formula  space group  case  method  remark  result  lab value
K₆NbPSe₈  R3  with the lattice vectors of K₆NbSbSe₈  PBE  -  theoretical band gap Eg 1.7 eV  -
Gd2Mo2O7  Fd-3m  +1% uniaxial strain along [001], other dimensions held  PET-OMat-S (machine-learned potential)  -  strain energy 1.166 meV atom⁻¹; uniaxial stress (+ tensile, − compressive) 2.790 GPa  -
VNbO₄  P4̄m2  -  r2SCAN  doubtful: it includes the strain energy of another functional's geometry  E_f -2.6 eV atom⁻¹  -
AuAlI₄  R3̄m  -  PBE+D3(BJ)  -  electronic density of states near the Fermi level (within about 0.2 eV) 0.905 states/eV per atom  -
VS₂  -  two-dimensional (2D) nanosheet, with the lattice vectors of VSe₂  PBEsol  doubtful  total magnetic moment per atom 0.2 μB per atom  -
SrHg₂Si₂  Imm2  biaxial ε∥ = +1.2%, (001) plane  SevenNet-l3i5 (machine-learned potential)  -  strain energy 1.413 meV atom⁻¹; mean in-plane stress σ∥ (positive = tensile) 0.783 GPa  -
alpha-Sn  Fd3̄m  biaxial ε∥ = +0.5%, (111) plane  RPBE  -  electronic density of states near the Fermi level (within about 0.2 eV) 0.042 states/eV per atom  -
RuCo₂Ni₂Si₁₀  I4mm  biaxial ε∥ = -2.25%, (001) plane  PBEsol  -  strain perpendicular to the (001) plane 2.989 %  -
FeSe  -  two-dimensional (2D) nanosheet, biaxially strained in plane by -0.8%  PBEsol  doubtful  electronic density of states near the Fermi level (within about 0.2 eV) 0.718 states/eV per atom; strain energy 1.440 meV atom⁻¹; mean in-plane stress (σxx + σyy)/2 (negative in compression) -0.706 N/m  -
In₄Se₃S  P6̄m2  -  PBE+D3(BJ)  -  density ρ 5.356 g/cm³; mean NN distance 2.624 Å; a 3.985 Å; c lattice constant 32.84 Å  -
monoclinic HfO₂  -  biaxial ε∥ = -1.2%, (001) plane  HSE06@PBE  -  theoretical Eg^dir 6.039 eV  unstrained HfO2 (monoclinic, P21/c): smallest direct gap 5.61 eV (powder, 300 K, diffuse reflectance)
Cd₂PI  P3m1  biaxial ε∥ = -2.4%, (0001) plane  LDA  -  theoretical band gap Eg 0.0 eV  -
YScAl₂N₄  Pmm2  biaxial ε∥ = -1.5%, (100) plane  PET-OMAD-S (machine-learned potential)  -  cell volume per atom 10 A^3/atom  -
TaNbCN  P3m1  -  PBEsol  -  electronic density of states near the Fermi level (within about 0.2 eV) 0.396 states/eV per atom; mean carrier speed at the Fermi energy 4.626 10⁵ m/s  -
Sr₂HfMoN₄  C2/m  -  PBEsol  -  density ρ 8.014 g/cm³; mean NN distance 2.261 Å; a 11.76 Å; lattice constant b 3.220 Å; c lattice constant 5.605 Å; conventional unit-cell parameter β 99.17 deg  -
Ba₂RuNbO₆  P4/mmm  at 1.5 gigapascals  optB88-vdW  -  electronic density of states near the Fermi level (within about 0.2 eV) 0.309 states/eV per atom; spin polarisation near the Fermi level 4.83 %; largest on-site spin moment 0.134 μ_B  -
Bi2RuAlO6  P4/mmm  -  PBE  -  E_f -1.3 eV atom⁻¹  -
ScLuO₃  P3m1  -  PBE  -  hole effective mass (harmonic mean over directions) 0.805 m0  -
Rb₇VAs₄  Pmn2₁  -  PBE  -  a 10.73 Å; lattice constant b 9.540 Å; c lattice constant 8.737 Å  -
HfZrN2  P-6m2  +0.8% biaxial strain in the (0001) plane  PBE  -  cell volume per atom 12 A^3/atom  -
AlB₅N₆  Cm  biaxial ε∥ = +2.4%, (001) plane  LDA  doubtful  electron band mass 0.73 m0  -
Bi₂TiAlO₆  Fm3̄m  -  PBE  doubtful  electronic density of states near the Fermi level (within about 0.2 eV) 0.325 states/eV per atom  -
CuSe  P4/nmm  -  PBEsol+D3(BJ)  -  electronic density of states near the Fermi level (within about 0.2 eV) 0.663 states/eV per atom; mean carrier speed at the Fermi energy 4.861 10⁵ m/s  -
Sc₆NiTe₂  P6̄2m  uniaxial strain ∥ [112̄0]: -2.4%  PET-OMat-S (machine-learned potential)  -  cell volume per atom 22 A^3/atom  -
TaTi₃Ge₄Si₄  C2  -  r2SCAN  -  average nearest-neighbor distance at the 10-coordinate Ta site 2.740 Å  -
NbZrTi₂Si₄  Pmmm  -  PBE  -  electronic density of states near the Fermi level (within about 0.2 eV) 0.537 states/eV per atom  -
Ga₂TeSe  -  two-dimensional (2D) nanosheet  r2SCAN  doubtful  ionisation energy 5.8 eV  -
SnWS₃Se  P3m1  -  rVV10  -  E_f -0.4 eV atom⁻¹  -
Co3Fe  C2/m  -  WC  -  total magnetic moment per atom 1.8 μB per atom  -
In₂SSe₂  P3m1  at 3 gigapascals  MACE-MPA-0+D3(BJ) (machine-learned potential)  -  cell volume per atom 23 A^3/atom  -
MnFeAlSb  P2₁  -  PBE  -  smallest first-neighbour distance of aluminum 2.470 Å; maximum first-shell Al–neighbour separation r_max 3.149 Å  -
Co2NBr  P-4m2  -  PBEsol  -  E_f 0.1 eV atom⁻¹  -